GFN1-xTB (tight binding) run on NbWS4 (space group #187), +1% biaxial strain in the (0001) plane finished: density of states within about 0.2 eV of the Fermi level = 0.762 states/eV per atom, energy relative to the unstrained cell = 2.156 meV/atom, mean in-plane stress, positive in tension = 1.826 GPa
SevenNet-l3i5 (machine-learned potential) run on Ir2Ni6GeSi3 (space group #6) finished: volume = 12.2 Å³ per atom
HSE06@PBE run on PtTe2 (platinum ditelluride), isolated sheet, +2% biaxial strain in its plane finished: theoretical band gap = 1.15 eV
LDA run on olivine lithium cobalt(II) phosphate finished: net magnetic moment = 0.43 μB per atom [experimental value: saturation moment per atom = 0.5143 μB (olivine, orthorhombic, along b, pulsed-field magnetization)]